| formula | space group | case | functional | mean atomic volume [Å3/atom] | experiment |
|---|---|---|---|---|---|
| GaAl<sub>3</sub> | #221 | - | MACE-MPA-0 (machine-learned potential) | 16.7 | - |
| AlIn<sub>4</sub>P<sub>4</sub>Sb | #44 | - | GFN1-xTB (tight binding) | 26.4 | - |
| UGa | P-6m2 | - | DFT-PBEsol | 18.2 | UGa (Cmcm): volume = 21.03 Å³/atom (diffraction) |
| Pd<sub>2</sub>B | #58 | P = 4 GPa | DFT (r2SCAN) | 12.5 | Pd2B (Pnnm) at ambient pressure: volume = 12.47 Å³/atom (diffraction) |
| Cd<sub>3</sub>SeTe<sub>2</sub> | #71 | - | DFT-PBEsol | 25.5 | - |
| ω-WB<sub>2</sub> | - | - | DFT-PBEsol | 9.1 | volume = 8.91 Å³/atom (diffraction) |
| Ta3Nb2W3 | Immm | - | PET-OMat-S (machine-learned potential) | 17.4 | - |
| Cr3Si-type PtMo<sub>3</sub> | - | P = 10 GPa | hybrid DFT (HSE06) | 14.8 | PtMo3 (Pm-3n) at ambient pressure: volume = 15.50 Å³/atom (diffraction) |
| Li14P2N6O3 | P-3 | - | PET-OMat-S (machine-learned potential) | 9.0 | - |
| Bi<sub>2</sub>Ba<sub>4</sub>S | #139 | P = 1.5 GPa | DFT (r2SCAN) | 42.9 | - |
| C7H8O2Te | P-1 | +1.5% uniaxial strain along [010] | HSE06+D3 | 11.1 | - |
| GaIn<sub>3</sub>Se<sub>3</sub>S | #8 | under biaxial strain of -1% in the (100) plane | rev-vdW-DF2 | 27.5 | - |